According to r2SCAN+U+rVV10, CuFe₂Cl₈ in C2/m has a calculated band gap of 0.6 eV. According to HSE06 hybrid DFT, AgCoF5 in C2/c has a calculated band gap of 2.8 eV. According to r2SCAN meta-GGA, Na₂Nb₄O₇(SeO₃)₄ in P1̄ has a calculated band gap of 2.9 eV. At the r2SCAN+rVV10 level, CsLiPuCl₆ in P3̄1c shows a calculated band gap of 1.2 eV. According to HSE06 hybrid DFT, EuCr₂(P₂O₇)₂ in P1̄ has a calculated band gap of 1.9 eV. According to HSE06 hybrid DFT, C₁₂H₂₄CdCl₆N₄O₂ in P1̄ has a calculated band gap of 3.9 eV. At the r2SCAN+rVV10 level, TaSeS in R3m shows a calculated band gap of 0.0 eV. Measurements on TaSeS (phase not stated) find a band gap of 0 eV (a metal, no gap). According to r2SCAN+rVV10, MnIn2Se2S2 in C2 has a calculated band gap of 1.6 eV. At the r2SCAN+U level, TlCuPuBr₅ in C2/c shows a calculated band gap of 1.1 eV. According to HSE06 hybrid DFT, PmBi₂PuO₈ in C2/m (remark: 4f levels left out) has a calculated band gap of 2.1 eV. At the HSE06 hybrid DFT level, AgZn₂F₆ in C2/m shows a calculated band gap of 2.1 eV. At the HSE06 hybrid DFT level, C8H4O4Zn in P21/c shows a calculated band gap of 4.8 eV. According to r2SCAN+rVV10, TlAg₂AsCl₆ in R3 has a calculated band gap of 2.7 eV. At the HSE06 hybrid DFT level, CaGeIrO₆ in P3̄1c shows a calculated band gap of 1.7 eV. At the HSE06 hybrid DFT level, Sr₂PbO₄ in Pbam shows a calculated band gap of 2.6 eV. As measured, Sr2PbO4 (Pbam) has a band gap of 1.75 eV (orthorhombic Pbam, powder, 300 K, UV-Vis diffuse reflectance). According to r2SCAN meta-GGA, La₈PdZn₂ in C2/m has a calculated band gap of 0.0 eV. According to HSE06 hybrid DFT, La5BiS4 in C2/m has a calculated band gap of 0.0 eV. At the r2SCAN meta-GGA level, NaRhF₄ in P2₁/c shows a calculated band gap of 1.5 eV. At the r2SCAN+rVV10 level, SrCuBi in P6̄m2 shows a calculated band gap of 0.0 eV. At the HSE06 hybrid DFT level, SrRhIrSi₂ in I4̄m2 shows a calculated band gap of 0.0 eV. At the r2SCAN+rVV10 level, Cs₂(OH)I in P2₁/m shows a calculated band gap of 4.0 eV. At the HSE06 hybrid DFT level, AgBiMgTe₃ in P2₁/m shows a calculated band gap of 0.2 eV. At the r2SCAN meta-GGA level, Tm4Os7Ge6 in Im-3m (remark: 4f levels left out) shows a calculated band gap of 0.0 eV. At the r2SCAN meta-GGA level, SrPtO3 in P63mc shows a calculated band gap of 2.3 eV.